First-principles data

Calculations on ZrTi6N7 (space group C2/m, no. 12) (+1.5% (001) biaxial strain) with PBEsol yield a V/N of 9.9 Å³/atom.
Calculations on Ti4VN5 (space group R-3m, no. 166) (+0.75% (11-20) biaxial strain) with MACE-MPA-0 (machine-learned potential) yield a V/N of 9.4 Å³/atom.
Calculations on Si6CGe5 (space group P3m1, no. 156) (at 4 gigapascals) with PBE yield a V/N of 19.3 Å³/atom.
With MACE-MPA-0 (machine-learned potential), we obtain for Sn2GeSiO8 (space group C2, no. 5) (uniaxial strain ∥ [100]: -1.5%) a V/N of 18.0 Å³/atom.
Calculations on Hf8C3N3 (space group C2/m, no. 12) (-1% (001) biaxial strain) with r²SCAN yield a V/N of 13.5 Å³/atom.
Calculations on TiHfCN (space group R3m, no. 160) (uniaxial strain ∥ [0001]: +1.5%) with PBEsol yield a V/N of 10.8 Å³/atom.
With PBE+D3(BJ), we obtain for zinc indium sulfide (space group P6_3mc, no. 186) (uniaxial strain ∥ [1-100]: -2%) a V/N of 22.5 Å³/atom. In the lab, unstrained ZnIn2S4 (P63mc) shows a volume of 22.63 Å³/atom (diffraction).
With PBE, we obtain for rock-salt CrN (space group Fm-3m) (-1% uniaxial strain along [111]) (remark: not the ground state) a V/N of 8.9 Å³/atom. Measurements on unstrained CrN (Fm-3m) find a volume of 8.92 Å³/atom (diffraction).